First-principles data

- Mg3Al2S6 (space group Pnnm): PBE+D3(BJ) mean electron mass 0.26 m_e
- SnSi11 (space group Pmm2): PBEsol (remark: doubtful: the gap is so narrow that the bands may be crossed or inverted) theoretical band gap 0.1 eV
- wurtzite CdS (space group P63mc), Mg substituting for Cd, 1 in 18: HSE06@PBE theoretical widest gap near the Fermi level 2.256 eV, theoretical gap between filled and empty levels 2.256 eV; vs experiment: undoped CdS (P63mc): band gap = 2.58 eV (at 1.3 K)
- HfNb2CN2 (space group P-3m1): PET-MAD-S 1.6 (machine-learned potential) energy of formation -1.3 eV/atom
- TiAsTe (space group Immm), (100) surface, 5.3 Å film: PBEsol surface energy 1.1 J/m2
- Hf2TiN3 (space group C2/m), C_N center (site 2 of 2), 1 in 15: LDA density of states within about 0.4 eV of the Fermi level 0.359 states/eV per atom
- ordered Hf2.5Zr0.5Al0.5Ga0.5N (space group Cm): PET-MAD-S 1.6 (machine-learned potential) shear modulus (Hill average) 88.86 GPa, Young's modulus (Hill average) 217.0 GPa, highest zone-centre vibration of the computed cell 515.1 cm⁻¹, energy of mixing from Hf5ZrAl2N2 and Hf5ZrGa2N2 in the Cm structure 0.054 meV/atom
- rock salt YN: PBE volume 15 Å³/atom; vs experiment: volume = 14.65 Å³/atom (diffraction)
- Hf4ZrTi2IrSi8 (space group Pm): r2SCAN volume 16 Å³/atom
- ordered Cd0.4Zn0.6S(11-20) (space group R3m), 3.9 Å film: PBEsol+D3(BJ) ionization energy 6.3 eV
- ordered In0.5Ga0.5AlO3 (space group Cm): PBEsol theoretical widest gap near the Fermi level 2.669 eV, theoretical gap between filled and empty levels 2.669 eV
- Pd(111) (space group Fm-3m), 20.1 Å film: PBEsol density of states within about 0.2 eV of the Fermi level 2.175 states/eV per atom